TiAgAl [P3m1] by DFT (PBE) (remark: without LO-TO splitting) => top optical phonon 283 cm⁻¹
rhombohedral Bi$_2$Se$_3$, +1% (0001) biaxial strain by GFN1-xTB (tight binding) (remark: without LO-TO splitting) => top optical phonon 205 cm⁻¹ [lab value: unstrained Bi2Se3 (R-3m): highest zone-centre phonon 177.7 cm⁻¹ (4 K, Raman scattering)]
theta-CuGa2 [P4/mmm], -2.25% biaxial strain in the (001) plane by DFT (r2SCAN) (remark: without LO-TO splitting) => top optical phonon 249 cm⁻¹
cubic LaAlO$_3$ [Pm$\bar{3}$m], [001]–[110] shear strain: +2.25% by DFT (PBEsol) (remark: without LO-TO splitting) => top optical phonon 688 cm⁻¹
ScInN$_2$ [P4/mmm], +0.5% strain applied along the [110] axis by DFT (LDA) (remark: without LO-TO splitting) => top optical phonon 529 cm⁻¹
NiSi$_2$ [Fm$\bar{3}$m], -2.25% strain applied along the [110] axis by MACE-MPA-0 (machine-learned potential) (remark: without LO-TO splitting) => top optical phonon 286 cm⁻¹
HfSiC$_2$ [P3m1] by PET-OMat-S (machine-learned potential) (remark: without LO-TO splitting) => top optical phonon 842 cm⁻¹
Li2AuCuCd4 [R3m, rhombohedral] by PET-OMAD-S (machine-learned potential) (remark: without LO-TO splitting) => top optical phonon 358 cm⁻¹
RhAgCu [P3m1] by PET-OMat-S (machine-learned potential) (remark: without LO-TO splitting) => top optical phonon 219 cm⁻¹
SrGaGeH [P3m1] by DFT (PBE) (remark: without LO-TO splitting) => top optical phonon 1094 cm⁻¹
W$_2$MoS$_6$ [P3m1], -1.5% (0001) biaxial strain by rVV10 (remark: without LO-TO splitting) => top optical phonon 451 cm⁻¹
InGa$_5$N$_5$Sb [P3m1] by MACE-MPA-0 (machine-learned potential) (remark: without LO-TO splitting) => top optical phonon 670 cm⁻¹
Be$_2$Cd$_2$Se$_3$Te [Pmm2] by DFT (PBE) (remark: without LO-TO splitting) => top optical phonon 471 cm⁻¹
Sb$_2$SeTe$_2$ [R3m] by DFT (LDA) (remark: without LO-TO splitting) => top optical phonon 180 cm⁻¹ [lab value: Sb2SeTe2 (rhombohedral tetradymite-type, R-3m): highest zone-centre phonon 168 cm⁻¹ (300 K, polarised micro-Raman)]
In$_2$GaAsSb$_2$ [P3m1], +2% strain applied along the [1$\bar{1}$00] axis by DFT (PBE) (remark: without LO-TO splitting) => top optical phonon 200 cm⁻¹
KBr [Pm-3m], on the lattice of TlBr by optB88-vdW (remark: without LO-TO splitting) => top optical phonon 93 cm⁻¹ [lab value: KBr (Fm-3m): highest zone-centre phonon 115 cm⁻¹ (film, far-infrared transmission)]
CuAlTe$_2$ [P3m1] by DFT (PBEsol) (remark: without LO-TO splitting) => top optical phonon 360 cm⁻¹
Cs$_2$InBiCl$_6$ [P4/mmm] by MACE-MPA-0 (machine-learned potential) (remark: without LO-TO splitting) => top optical phonon 230 cm⁻¹
GdZnPb [P6$_3$/mmc] by SevenNet-l3i5 (machine-learned potential) (remark: doubtful: it relaxed to a cell whose proportions differ from the given one's by over 8%; without LO-TO splitting) => top optical phonon 161 cm⁻¹
Al$_3$GaN$_4$ [Pm$\bar{3}$m] by PET-OMat-S (machine-learned potential) (remark: without LO-TO splitting) => top optical phonon 658 cm⁻¹
LaSe [Fm$\bar{3}$m], cell parameters taken from LaTe by SevenNet-l3i5 (machine-learned potential) (remark: without LO-TO splitting) => top optical phonon 86 cm⁻¹
CdHgTe2 [R3m] by Stillinger-Weber (force field) (remark: without LO-TO splitting) => top optical phonon 198 cm⁻¹
AsI$_3$ [R$\bar{3}$], at a pressure of 1 GPa by r2SCAN+D3(BJ) (remark: without LO-TO splitting) => top optical phonon 205 cm⁻¹ [lab value: AsI3 (R-3) at ambient pressure: highest zone-centre phonon 216 cm⁻¹ (solid-state vibrational spectra)]
cubic ScN, ε$_{biax}$ = +3% in the (111) plane, all other strains zero by DFT (PBE) (remark: without LO-TO splitting) => top optical phonon 223 cm⁻¹ [lab value: ScN (Fm-3m): highest zone-centre phonon 340.7 cm⁻¹ (film, spectroscopic ellipsometry)]
NaBiZr$_2$O$_6$ [Amm2] by DFT (PBE) (remark: without LO-TO splitting) => top optical phonon 741 cm⁻¹
CsN$_2$ [I4/mmm], cell parameters taken from CsO$_2$ by DFT (r2SCAN) (remark: without LO-TO splitting) => top optical phonon 2024 cm⁻¹
NbP [I4$_1$md], +0.75% (001) biaxial strain by PET-OMat-S (machine-learned potential) (remark: without LO-TO splitting) => top optical phonon 362 cm⁻¹ [lab value: unstrained NbP (I41md): highest zone-centre phonon 391 cm⁻¹ (single crystal, Raman at room temperature)]
Mg5S3Se2 [R3m] by PET-MAD-S 1.6+D3(BJ) (machine-learned potential) (remark: without LO-TO splitting) => top optical phonon 404 cm⁻¹
In$_3$P$_2$As [I$\bar{4}$m2] by DFT (PBE) (remark: without LO-TO splitting) => top optical phonon 304 cm⁻¹
RuSi [P2$_1$3], cell parameters taken from FeSi by MACE-MPA-0 (machine-learned potential) (remark: without LO-TO splitting) => top optical phonon 543 cm⁻¹
PtCu2Ga2 [R3m] by PET-OMat-S (machine-learned potential) (remark: without LO-TO splitting) => top optical phonon 212 cm⁻¹
W$_2$Ti$_2$Si$_3$Ge [Pmm2] by PET-OMat-S (machine-learned potential) (remark: without LO-TO splitting) => top optical phonon 410 cm⁻¹